Calculated properties

r²SCAN run on V2N (P4_2/mnm) finished: cell volume per atom = 10.6 Å^3/atom
r²SCAN run on Pd5Pt3 (R-3m) finished: cell volume per atom = 15.1 Å^3/atom
B3LYP run on In2Si2O7 (C2/m) finished: cell volume per atom = 12.2 Å^3/atom; vs measured: volume 11.89 Å³/atom (300 K, diffraction)
r²SCAN run on Sc9Ga3O2 (P-3m1) finished: cell volume per atom = 17.8 Å^3/atom
r2SCAN+rVV10 run on K2Pd2Sb (R-3m) finished: cell volume per atom = 36.8 Å^3/atom
r²SCAN run on Li15Nb16O48 (R3) finished: cell volume per atom = 10.7 Å^3/atom
r2SCAN+rVV10 run on LaZn5 (P6/mmm) finished: cell volume per atom = 17.6 Å^3/atom; vs measured: volume 18.36 Å³/atom (296 K, diffraction)
r2SCAN+rVV10 run on NaCuMnTe2 (P3m1) finished: cell volume per atom = 24.9 Å^3/atom
r2SCAN+rVV10 run on CaPtF6 (R-3) finished: cell volume per atom = 13.9 Å^3/atom; vs measured: volume 14.64 Å³/atom (diffraction)
r²SCAN run on Ta2Cr3Si (Cmcm), no spin finished: cell volume per atom = 13.6 Å^3/atom
r²SCAN run on Fe3Ir (P6_3/mmc) finished: cell volume per atom = 12.6 Å^3/atom
r²SCAN run on Cu64B (Fm-3m), no spin finished: cell volume per atom = 11.4 Å^3/atom